crystal & symmetry & case & functional & remark & result & expt. \\
\hline
tetragonal Cs$_5$AgO$_2$Te & P4/mmm & neutral tellurium-on-silver antisite, 36-atom cell, chemical potentials of the pure elements & r²SCAN+D4 & - & formation energy -0.75 eV & - \\
monoclinic Li$_3$OsO$_4$ & C2/m & (010) surface plane, slab thickness = 7.2 Å & N12 & not the ground state; doubtful: it includes the strain energy of another functional's geometry & surface energy 1.00 J/m² & - \\
tetragonal CaPtZnAl$_2$ & I4mm & - & rVV10+U & - & density of states within about 0.4 eV of the Fermi level 0.480 states/eV per atom & - \\
cubic Ti$_3$Sn & Pm$\bar{3}$m & platinum dopant on a tin site, doped with 11.1% platinum & HSE06 & - & density of states within about 0.4 eV of the Fermi level 0.870 states/eV per atom & - \\
hexagonal Sc$_6$CrTe$_2$ & P$\bar{6}$2m & sulfur dopant on a tellurium site, 1 out of 6 & r2SCAN & - & lattice constant a 7.579 Å; lattice constant c 3.919 Å; mean distance from the doped site to its 9 nearest neighbours 2.951 Å; change in volume per atom -2.491 % & - \\
beta′-molybdenum trioxide & - & phosphorus dopant on a molybdenum site (4-fold site), 1 out of 8 & r2SCAN & - & calculated widest gap near the Fermi level 1.091 eV; calculated gap between filled and empty levels 0.759 eV & undoped MoO3 (orthorhombic, Pnma): band gap 3.03 eV (powder, UV-vis diffuse reflectance) \\
tetragonal PtNi$_4$Cu$_4$ & I4/mmm & (100) surface plane, slab thickness = 11.4 Å & EAM (force field) & - & surface energy 2.05 J/m² & - \\
monoclinic Hg$_2$Zn$_3$Se$_5$ & Cm & neutral selenium-on-mercury antisite (site 2 of 2), periodic cell with 30 atoms & rev-vdW-DF2 & - & calculated widest gap near the Fermi level 0.440 eV; calculated gap between filled and empty levels 0.440 eV & - \\
Mo2RhNi & Pmmm & (110) surface, 8.8 Å film & LDA & doubtful: it includes the strain energy of another functional's geometry & surface energy 2.79 J/m² & - \\
trigonal Ta$_6$CoSn$_2$ & P31m & bismuth dopant on a tin site, 1 out of 6 & r2SCAN & - & density of states within about 0.4 eV of the Fermi level 0.592 states/eV per atom & - \\
tetragonal Ti$_5$Ru$_4$Zn & P4/mmm & - & PET-OMat-S (machine-learned potential) & without LO-TO splitting & highest zone-center phonon 351 cm⁻¹ & - \\
Na2GeHfSe4 & P2/m & Al substituting for Ge, 1 in 4 & MS-PBEl & - & calculated widest gap near the Fermi level 0.878 eV; calculated gap between filled and empty levels 0.000 eV & - \\
triclinic MgHgSe$_2$ & P1 & neutral mercury monovacancy (site 1 of 2), periodic cell with 32 atoms & HISS & - & calculated widest gap near the Fermi level 1.968 eV; calculated gap between filled and empty levels 1.968 eV & - \\
YAu8Al2 & C2/m & (110) surface, 4.0 Å film & PBEsol & - & work function 4.67 eV & - \\
Ba2RhPdGa & P4/nmm & (100) surface, 8.9 Å film & HSE06 & - & work function 2.62 eV & - \\
RbKAgP & Amm2 & - & DD-RSH-CAM & - & calculated widest gap near the Fermi level 2.221 eV; calculated gap between filled and empty levels 2.221 eV & - \\
1T-niobium diselenide & - & zirconium dopant on a niobium site, doped with 11.1% zirconium & r²SCAN+rVV10 & - & lattice constant a 3.520 Å; lattice constant c 6.257 Å; mean distance from the doped site to its 6 nearest neighbours 2.653 Å; change in volume per atom 1.602 % & - \\
W2SSeTe2 & P3m1 & Sb substituting for Te (site 1 of 2), 12.5% Sb & rev-vdW-DF2 & - & lattice constant a 3.348 Å; lattice constant c 13.57 Å; mean distance from the doped site to its 3 nearest neighbours 2.793 Å; change in volume per atom -0.782 % & - \\
monoclinic tantalum disulfide (TaS$_2$) & C2/m & - & LDA & - & calculated band gap 0.00 eV & - \\
monoclinic molybdenum diarsenide (MoAs$_2$) & C2/m & calcium dopant on a molybdenum site, 1 out of 12 & LDA & - & density of states within about 0.4 eV of the Fermi level 0.409 states/eV per atom & - \\
cubic manganese dioxide (MnO$_2$) & Fd$\bar{3}$m & (001) surface plane, slab thickness = 4.0 Å & vdW-DF2 & not the ground state & electron affinity 5.91 eV & MnO2 (β, P42/mnm): electron affinity 5.29 eV (pyrolytic, n-type, high vacuum after heat treatment) \\
tetragonal ScPd$_6$Sb & P4/mmm & - & r2SCAN & - & density of states within about 0.4 eV of the Fermi level 0.405 states/eV per atom & - \\
monoclinic TiAu$_4$ & C2/m & - & TM & - & density of states within about 0.4 eV of the Fermi level 0.709 states/eV per atom & - \\
Cu2SnP2 & P-3m1 & (10-11) surface, 11.8 Å film & HISS & doubtful: it includes the strain energy of another functional's geometry & surface energy 0.49 J/m² & - \\
KZn4P3 & R-3m & Cu substituting for Zn (4-fold site), 1 in 16 & HSE06 & - & calculated widest gap near the Fermi level 1.123 eV; calculated gap between filled and empty levels 0.000 eV & - \\
trigonal HgZn$_3$S$_3$Te & P3m1 & (11$\bar{2}$0) surface plane, slab thickness = 10.0 Å & LDA & - & ionization energy 5.50 eV & - \\
rhombohedral CaCr$_2$HfO$_6$ & R3 & neutral chromium monovacancy (site 2 of 2), 40-atom cell, chemical potentials of the pure elements & r²SCAN+rVV10 & doubtful: it includes the strain energy of another functional's geometry & formation energy 5.90 eV & - \\
orthorhombic ZrNiSi$_2$ & Cmcm & (001) surface plane, slab thickness = 9.6 Å & r2SCAN & - & surface energy 1.58 J/m² & - \\
rhombohedral Co$_3$PdNi & R3m & (11$\bar{2}$0) surface plane, slab thickness = 8.9 Å & r2SCAN & - & work function 4.45 eV & - \\
monoclinic HfTiNi$_2$Ge$_2$ & Cm & - & HSE06 & - & calculated band gap 0.78 eV & - \\
rhombohedral indium oxide & - & (11$\bar{2}$0) surface plane, slab thickness = 5.5 Å & r²SCAN+rVV10 & - & surface energy 1.66 J/m² & - \\
tetragonal BaTaRuAs$_2$ & I$\bar{4}$m2 & tin dopant on an arsenic site, 1 out of 10 & HSE06 & - & substitution energy 1.64 eV & - \\